Computed values

We ran GGA-PBEsol on Pb₂ZnSn₃S₆ in C2/m and found that its mean distance from the Zn site to its 6 nearest neighbours is 2.656 Å.
We ran HSEsol on HfZr₃Se₆Te₂ in P3m1 ((0001) biaxial strain, ε = -0.75%) and found that its calculated band gap is 0.00 eV.
We ran HSE06 on MgZr3 in Cmcm and found that its formation energy is 0.09 eV/atom.
We ran DSH on GeSiS₄ in I-4 and found that its calculated band gap is 4.35 eV.
We ran BLYP on CaAg₂Sn₃ in P6/mmm and found that its lowest optical phonon at the zone centre (negative if imaginary) is -38.59 cm⁻¹.
When CaO₂ in Immm is calculated with r2SCAN+D3(BJ)+SOC, the calculated smallest direct gap is 3.049 eV.
We ran vdW-DF-C09 on CaCu4Tl in F-43m and found that its Poisson's ratio (Hill average) is 0.302, its longitudinal speed of sound in a polycrystal is 4.215 km/s, its transverse speed of sound in a polycrystal is 2.243 km/s and its elastic Debye temperature is 299.4 K.
We ran GGA-PBEsol on ZrRh₂Cu in P4/mmm and found that its formation energy is -0.61 eV/atom.
When RuAl2 in I4/mmm (-2.25% uniaxial strain along [110]) is calculated with HSE06, the energy relative to the unstrained cell is 7.342 meV/atom and the uniaxial stress, positive in tension is -7.731 GPa.
We ran GFN1-xTB (tight binding) on fluorite-type NiSi₂ ((001) biaxial strain, ε = +2%) and found that its volume is 15.0 Å³/atom. Experiment gives unstrained NiSi2 (Fm-3m) a volume of 13.17 Å³/atom (diffraction).
We ran GGA-PBEsol on CaAu₄P₂ in R-3m and found that its bulk modulus is 91 GPa.
When CsHO in Cmc2₁ ((001) biaxial strain, ε = -1.5%) is calculated with AK13, the calculated band gap is 6.14 eV.
We ran PET-OMAD-S (machine-learned potential) on BaMg₂O₃ in Immm and found that its mean lattice thermal conductivity at 300 K is 8.250 W/(m K) and its mean lattice thermal conductivity at 300 K with a single isotope of each element is 8.412 W/(m K).
When Zr₆AlGa₂C₃ in C2/m is calculated with PET-OMAD-S (machine-learned potential), the shear modulus (Hill average) is 75.24 GPa, the Young's modulus (Hill average) is 186.1 GPa, the highest zone-centre vibration of the computed cell is 600.3 cm⁻¹, the energy of mixing from Zr2GaC and Zr2AlC in the R-3m structure is 4.649 meV/atom, the Poisson's ratio (Hill average) is 0.236 and the longitudinal speed of sound in a polycrystal is 5.906 km/s.
We ran SevenNet-0 (machine-learned potential) on AlIn₂GaO₄F₄ in Cm and found that its formation energy is -2.23 eV/atom.
When LaPtBiO₆ in P312 is calculated with HSE06, the volume is 14.5 Å³/atom.
When Ra2YMoO6 in Fm-3m (-1.5% biaxial strain in the (001) plane) is calculated with r2SCAN+rVV10, the volume is 14.7 Å³/atom.
We ran PBEsol+SOC on NdInO in P4/nmm and found that its density of states within about 0.4 eV of the Fermi level is 2.081 states/eV per atom, its largest spin moment on one atom is 2.919 μB and its largest orbital moment on one atom, in size is 2.137 μB.
We ran BEEF-vdW on Ba₂BiTaO₆ in C2/m (-2% [001] uniaxial strain) and found that its calculated smallest direct gap is 2.646 eV. As measured, Ba2BiTaO6 (R-3) has a band gap of 3.2 eV (film, 40 nm, optical absorption).
When Rh₂Cu₃ in I4/mmm (external pressure of 8 GPa) is calculated with r²SCAN, the volume is 12.1 Å³/atom.
When SnAs₄Se₇ in P-3m1 (in the SnSb₄Se₇ lattice) is calculated with r²SCAN, the density of states within about 0.4 eV of the Fermi level is 0.263 states/eV per atom.
When AlBP₂ in P-4m2 (external pressure of 4 GPa) is calculated with TPSSh, the volume is 15.4 Å³/atom.
We ran HISS+SOC on Ba₂ZnO₂Cl₂ in C2/m and found that its bulk modulus is 40 GPa.
We ran HSEsol on Ta₂AuAl in P4/mmm and found that its volume is 16.4 Å³/atom.